First-principles data

HSE06 run on sodium nickel hydride Na2NiH4 (space group I4/mmm, no. 139), zinc substitutional on nickel (Zn_Ni), on 1 of 9 sublattice sites finished: DOS within ~0.4 eV of EF = 0.117 states/eV per atom
LDA run on intermetallic RuCoAl2 (space group Pmm2, no. 25) finished: DOS within ~0.4 eV of EF = 0.638 states/eV per atom
HISS run on Pt3Al (space group I4/mcm), W substituting for Al, 1 in 8 finished: DOS within ~0.4 eV of EF = 0.372 states/eV per atom
WC run on intermetallic Pd6AuIn8 (space group R-3, no. 148), neutral gold-on-palladium antisite (Au_Pd), 30 atoms/cell finished: DOS within ~0.4 eV of EF = 0.337 states/eV per atom
r2SCAN run on rock-salt InAs (space group Fm-3m), Ag substituting for In, 1 in 16 finished: DOS within ~0.4 eV of EF = 0.478 states/eV per atom
SCAN+rVV10 run on L12 Ni3Sn (space group Pm-3m), Zn substituting for Sn, 1 in 8 finished: DOS within ~0.4 eV of EF = 0.863 states/eV per atom
BEEF-vdW run on Fe2Rh8Zn2Sn3Pb (space group I4/mmm, no. 139) finished: DOS within ~0.4 eV of EF = 0.630 states/eV per atom, spin polarization ratio near the Fermi energy = -52.89 %, maximum atom-resolved spin moment = 3.084 μ_B
r2SCAN run on palladium bismuth sulfide PdBiS (space group P2_13, no. 198), iodine substitutional on sulfur (I_S), on 1 of 8 sublattice sites finished: DOS within ~0.4 eV of EF = 0.327 states/eV per atom
LDA run on niobium oxide NbO (space group Pm-3m, no. 221) finished: DOS within ~0.4 eV of EF = 0.390 states/eV per atom
PBEsol run on titanium selenide Ti5Se4 (space group I4/m, no. 87), lithium substitutional on titanium (Li_Ti) (12-fold site), 10% Li substitution finished: DOS within ~0.4 eV of EF = 0.698 states/eV per atom
r2SCAN run on intermetallic Mn2Co4AlSn (space group C2/m, no. 12) finished: DOS within ~0.4 eV of EF = 0.594 states/eV per atom, spin polarization ratio near the Fermi energy = 17.10 %, maximum atom-resolved spin moment = 3.163 μ_B
PBEsol run on Hf3Rh3Ni2B (space group P-62m), neutral Ni-on-Hf antisite, 27-atom cell finished: DOS within ~0.4 eV of EF = 0.510 states/eV per atom
HSE12 run on L12 Fe3Ge finished: DOS within ~0.4 eV of EF = 0.341 states/eV per atom, spin polarization ratio near the Fermi energy = -47.13 %, maximum atom-resolved spin moment = 3.054 μ_B; vs observed: ordered moment 2.2 μB (for Fe, magnetization and Mossbauer spectroscopy)
r²SCAN+D3(BJ) run on PtSSe (space group P-3m1, no. 164), gallium substitutional on platinum (Ga_Pt), on 1 of 8 sublattice sites finished: DOS within ~0.4 eV of EF = 0.191 states/eV per atom
HSE06 run on zirconium titanium nitride Zr4Ti3N7 (space group P-1, no. 2) finished: DOS within ~0.4 eV of EF = 0.314 states/eV per atom
LDA run on Cu2ZnSnSeTe3 (space group Cm, no. 8), neutral copper-site vacancy (V_Cu), 32 atoms/cell finished: DOS within ~0.4 eV of EF = 0.315 states/eV per atom
HSE06 run on tin germanide Sn3Ge4 (space group P1, no. 1), manganese substitutional on tin (Mn_Sn) (site 2 of 6), on 1 of 12 sublattice sites finished: DOS within ~0.4 eV of EF = 0.132 states/eV per atom, spin polarization ratio near the Fermi energy = 19.70 %, net magnetic moment of the simulation cell (spin only) = 3.948 μ_B, maximum atom-resolved spin moment = 4.306 μ_B
optB88-vdW run on intermetallic MgLaPt (space group P4/nmm, no. 129), iridium substitutional on platinum (Ir_Pt), on 1 of 8 sublattice sites finished: DOS within ~0.4 eV of EF = 0.680 states/eV per atom
PBEsol run on intermetallic Hf2Ir (space group I4/mcm, no. 140) finished: DOS within ~0.4 eV of EF = 0.961 states/eV per atom
MS-B86bl run on intermetallic Mg3Y4Ir (space group P4/mmm, no. 123), lutetium substitutional on yttrium (Lu_Y) (14-fold site), on 1 of 16 sublattice sites finished: DOS within ~0.4 eV of EF = 0.782 states/eV per atom
r²SCAN+SOC run on Zr3Sb4 (space group I4/mmm) finished: DOS within ~0.4 eV of EF = 0.469 states/eV per atom
HSE06 run on RuIrCu2Al8 (space group C222), Zn substituting for Al (next to 11 Al, 2 Cu, 1 Ir and 1 Ru), 1 in 24 finished: DOS within ~0.4 eV of EF = 0.304 states/eV per atom
PBEsol run on RuIr3 (space group I4/mmm), Pt substituting for Ir (site 2 of 2), 1 in 24 finished: DOS within ~0.4 eV of EF = 0.897 states/eV per atom
r2SCAN run on CaPt3B (space group P-31m), neutral Ca vacancy (14-fold site), 30-atom cell finished: DOS within ~0.4 eV of EF = 0.261 states/eV per atom
HSE12s run on calcium palladium nitride Ca4Pd2N (space group I4/mmm, no. 139), fluorine substitutional on nitrogen (F_N), on 1 of 5 sublattice sites finished: DOS within ~0.4 eV of EF = 0.401 states/eV per atom
HSE06 run on intermetallic IrIn3 (space group P4_2/mnm, no. 136), silver substitutional on indium (Ag_In) (8-fold site), on 1 of 24 sublattice sites finished: DOS within ~0.4 eV of EF = 0.271 states/eV per atom
r²SCAN+rVV10 run on tantalum niobium vanadium carbide Ta3NbV2C6 (space group P3m1, no. 156), tungsten substitutional on vanadium (W_V) (site 2 of 2), on 1 of 8 sublattice sites (remark: doubtful: the cells may differ in a second way, such as a distortion that only some of them made, so their differences needn't come from the stated change) finished: DOS within ~0.4 eV of EF = 0.366 states/eV per atom
PBEsol run on intermetallic NbNi14Zn (space group P4/mmm, no. 123), neutral nickel-site vacancy (V_Ni) (site 2 of 5), 32 atoms/cell finished: DOS within ~0.4 eV of EF = 1.276 states/eV per atom, spin polarization ratio near the Fermi energy = -41.64 %, net magnetic moment of the simulation cell (spin only) = 10.6 μ_B, maximum atom-resolved spin moment = 0.728 μ_B
r²SCAN+SOC run on scandium germanide ScGe3 (space group Cmcm, no. 63), neutral germanium-site vacancy (V_Ge) (site 2 of 3), 32 atoms/cell finished: DOS within ~0.4 eV of EF = 0.365 states/eV per atom
AM05 run on barium palladium gallium antimonide Ba2Pd4GaSb3 (space group P-4m2, no. 115), neutral antimony-site vacancy (V_Sb) (4-fold site), 30 atoms/cell finished: DOS within ~0.4 eV of EF = 0.591 states/eV per atom
N12 run on yttrium germanide Y5Ge3 (space group P6_3/mcm, no. 193), calcium substitutional on yttrium (Ca_Y) (8-fold site), on 1 of 20 sublattice sites finished: DOS within ~0.4 eV of EF = 0.632 states/eV per atom
PBEsol run on TaRu3IrCo3 (space group P-4m2) finished: DOS within ~0.4 eV of EF = 1.163 states/eV per atom